Calculated properties

We ran r2SCAN+rVV10 on TaW3Se8 [Imm2] (remark: doubtful) and found that its D(E) averaged from about 0.4 eV below to about 0.4 eV above E_F is 0.230 states/eV per atom.
When ordered LaCl1.5I1.5 [Amm2] is calculated with PBE+D3(BJ), the VRH shear modulus G is 14.32 GPa and the modulus of elasticity (Hill average) is 36.31 GPa.
We ran GGA-PBE on TaSbSe5 [Cmcm] and found that its D(E) averaged from about 0.4 eV below to about 0.4 eV above E_F is 0.350 states/eV per atom.
We ran r²SCAN on Ni3Sn2Bi2 [C2/m] (biaxial ε_∥ = -2%, (010) plane) (remark: doubtful: the k-mesh, or the interpolation on it, may be too coarse) and found that its D(E) averaged from about 0.2 eV below to about 0.2 eV above E_F is 0.412 states/eV per atom.
We ran GGA-PBE on Pb2ZrSnO6 [Pmm2] (biaxial ε_∥ = +0.5%, (001) plane) and found that its volume is 14.6 A^3/atom.
When CaZn2O3 [C2] is calculated with SevenNet-l3i5 (machine-learned potential) (remark: without LO-TO splitting), the top zone-centre optical mode is 494 cm⁻¹.
We ran GGA-PBE on Sc5InN6 [C2/m] and found that its volume is 11.8 A^3/atom.
We ran GGA-PBEsol on rutile TiO2 [P42/mnm] and found that its calculated minimum direct energy gap is 1.831 eV. In experiments on it, the smallest direct gap is 3.2 eV (rutile).
When InAlO3 [P63/mmc] (biaxial ε_∥ = -1%, (10-10) plane) is calculated with PET-OMAD-S (machine-learned potential), the minimum optical phonon frequency ω_min at the Γ point (imaginary modes negative) is 91.76 cm⁻¹.
When Sr2MgGe2O7 [P-421m] (uniaxial strain ε = +0.5% along [001]) is calculated with rSCAN, the electron effective mass m* is 0.42 m_e.
When NbMoN2 [P-3m1] (ordering with P-3m1 symmetry, 25% of pairs unlike) is calculated with rev-vdW-DF2, the D(E) averaged from about 0.4 eV below to about 0.4 eV above E_F is 0.406 states/eV per atom.
When LaGdV2O6 [P4/mmm] (under 4 GPa) is calculated with r²SCAN (remark: not the ground state), the calculated band gap E_g is 0.00 eV.
We ran GGA-PBEsol on NiInSi [I4mm] and found that its D(E) averaged from about 0.2 eV below to about 0.2 eV above E_F is 0.540 states/eV per atom and its ⟨v_F⟩ is 7.771 10⁵ m/s.
We ran PBE0@PBE on SnGe2N4 [P21/m] (biaxial ε_∥ = -1.5%, (100) plane) and found that its calculated band gap E_g is 3.32 eV.
When Bi2InSbS6 [R3m] is calculated with rVV10, the formation enthalpy is -0.49 eV per atom.
We ran WC on Zn3Se2Te [P-3m1] and found that its D(E) averaged from about 0.2 eV below to about 0.2 eV above E_F is 0.212 states/eV per atom.
When cinnabar-type HgTe is calculated with GGA-PBEsol, the unit-cell edge length a is 4.517 Å, the lattice parameter c is 10.17 Å, the density ρ is 9.104 g/cm^3, the avg. NN distance r_NN is 2.743 Å and the smallest separation between any mercury atom and another atom is 2.743 Å. When HgTe (zincblende, F-43m) is measured, the density is 8.21 g/cm³.
When CsGeBrI2 [P4/mmm] is calculated with GW (G0W0@PBE), the calculated band gap E_g is 0.71 eV.
We ran MACE-MPA-0+D3(BJ) (machine-learned potential) on LaLuO3 [C2/m] and found that its volume is 14.4 A^3/atom.
We ran GGA-PBE on rock-salt ZrN and found that its volume is 12.1 A^3/atom. As measured, it has a volume of 11.99 Å³/atom (diffraction).
When Au3Cu4 [Imm2] (+2% biaxial strain in the (001) plane, other dimensions held) is calculated with GGA-PBEsol, the D(E) averaged from about 0.2 eV below to about 0.2 eV above E_F is 0.286 states/eV per atom and the total energy per atom referenced to zero strain is 9.652 meV per atom.
We ran GGA-PBEsol on Sr2FeTeO6 [Fm-3m] and found that its formation enthalpy is -2.01 eV per atom.
When ordered In0.5Ga0.25Al0.25Sb [R3m] is calculated with SevenNet-l3i5 (machine-learned potential), the formation enthalpy is -0.12 eV per atom.
We ran GGA-PBEsol on HfZrTi2Si4 [Pm] (+2% biaxial strain in the (010) plane) and found that its volume is 16.2 A^3/atom.